| crystal | space group | case | theory | remark | result | experiment |
|---|---|---|---|---|---|---|
| ZrSiC2 | P3m1 | - | PBEsol | - | computed widest gap near the Fermi level 0.367 eV; computed gap between filled and empty levels 0.367 eV | - |
| TiSiC2 | P3m1 | Al substituting for Si (site 1 of 2), 1 in 8 | WC | - | computed widest gap near the Fermi level 0.776 eV; computed gap between filled and empty levels 0.000 eV | - |
| γ-InSe | - | - | HSE06@PBE | - | computed widest gap near the Fermi level 0.777 eV; computed gap between filled and empty levels 0.777 eV | band gap 1.22 eV (modulated reflectance at room temperature) |
| CsCl-type CsBr | Pm-3m | - | r2SCAN | - | computed widest gap near the Fermi level 5.362 eV; computed gap between filled and empty levels 5.362 eV | band gap 7.3 eV |
| AlB5N6 | Cm | - | HSE06@PBE | - | computed widest gap near the Fermi level 6.030 eV; computed gap between filled and empty levels 6.030 eV | - |
| SnSi5C6 | P3m1 | - | r2SCANh | - | computed widest gap near the Fermi level 1.822 eV; computed gap between filled and empty levels 1.822 eV | - |
| ZnO | F-43m | - | LDA | - | computed widest gap near the Fermi level 0.643 eV; computed gap between filled and empty levels 0.643 eV | band gap 3.27 eV (zinc blende) |
| ordered GaP0.4As0.6 | Cm | neutral V_As defect (site 1 of 2), simulation box of 30 atoms | LDA | - | computed widest gap near the Fermi level 0.499 eV; computed gap between filled and empty levels 0.000 eV | undoped GaP0.4As0.6 (alloy, F-43m): band gap 1.91 eV (300 K) |
| ordered WSe1.25Te0.75 | P1 | neutral Se_Te defect (site 1 of 3), simulation box of 24 atoms | rVV10 | - | computed widest gap near the Fermi level 0.862 eV; computed gap between filled and empty levels 0.862 eV | - |
| ordered WSe1.5Te0.5 | P3m1 | Sb_Se defect (site 2 of 3), 8.33% Sb-doped | r2SCAN+rVV10 | - | computed widest gap near the Fermi level 0.687 eV; computed gap between filled and empty levels 0.000 eV | - |
| kyanite (Al2SiO5) | - | Pb_Al defect (site 3 of 4), 1/8 substitution | HSEsol | doubtful: a missing or small moment may come from starting with too little spin, or none | computed widest gap near the Fermi level 3.909 eV; computed gap between filled and empty levels 0.000 eV; net spin moment of the cell 0.000 μB; largest spin moment on one atom 0.000 μB | undoped Al2SiO5 (kyanite, P-1): band gap 9.4 eV (300 K, normal-incidence specular reflectance) |
| PaCl5 | C2/c | - | HSEsol | - | computed widest gap near the Fermi level 3.643 eV; computed gap between filled and empty levels 3.643 eV | - |
| ferroelectric TaLiO3 | - | neutral Li_i defect, simulation box of 40 atoms | PBE | - | computed widest gap near the Fermi level 3.485 eV; computed gap between filled and empty levels 0.000 eV | undoped TaLiO3 (R3c): band gap 4.6 eV |
| Ti2HfBa3O9 | Pmm2 | - | HSE06 | - | computed widest gap near the Fermi level 3.542 eV; computed gap between filled and empty levels 3.542 eV | - |
| GeSi2 | P3m1 | - | B3LYP | - | computed widest gap near the Fermi level 1.867 eV; computed gap between filled and empty levels 1.867 eV | - |
| ordered Zr0.25Ti0.75O2 | C222 | - | PBEsol0 | - | computed widest gap near the Fermi level 4.443 eV; computed gap between filled and empty levels 4.443 eV | - |
| Bi2O2S | I4/mmm | neutral V_S defect, simulation box of 25 atoms | HSE06 | - | computed widest gap near the Fermi level 1.304 eV; computed gap between filled and empty levels 0.000 eV | - |
| In3GaN4 | P3m1 | neutral N vacancy (site 2 of 4), 32-atom cell | PBEsol | - | computed widest gap near the Fermi level 0.629 eV; computed gap between filled and empty levels 0.000 eV | - |
| AlGa3B2P6 | Cm | neutral Ga_B defect, simulation box of 36 atoms | PBE | - | computed widest gap near the Fermi level 0.961 eV; computed gap between filled and empty levels 0.961 eV | - |
| ordered Hf0.75Zr0.25O2 | P-42m | neutral V_Hf defect (site 2 of 2), simulation box of 24 atoms | PBE0@PBE | - | computed widest gap near the Fermi level 2.982 eV; computed gap between filled and empty levels 2.599 eV; net spin moment of the cell 4 μB; largest spin moment on one atom 0.435 μB | - |
| Na3OCl | Pm-3m | neutral Cl vacancy, 40-atom cell | HSEsol | - | computed widest gap near the Fermi level 2.102 eV; computed gap between filled and empty levels 0.457 eV; net spin moment of the cell 1 μB; largest spin moment on one atom 0.006 μB | - |
| Mo3WSe2Te6 | P-6m2 | I_Se defect, 1/6 substitution | WC | doubtful: the moment doesn't fit the electron count, so bands are partly filled on this k-mesh | computed widest gap near the Fermi level 0.280 eV; computed gap between filled and empty levels 0.000 eV | - |
| Ta2ScLuO8 | P2 | Nb_Ta defect (site 1 of 2), 1/4 substitution | HSE06 | - | computed widest gap near the Fermi level 5.275 eV; computed gap between filled and empty levels 5.275 eV | - |
| ordered Si0.5Ge2.5N4 | Pm | - | PBE | - | computed widest gap near the Fermi level 2.633 eV; computed gap between filled and empty levels 2.633 eV | - |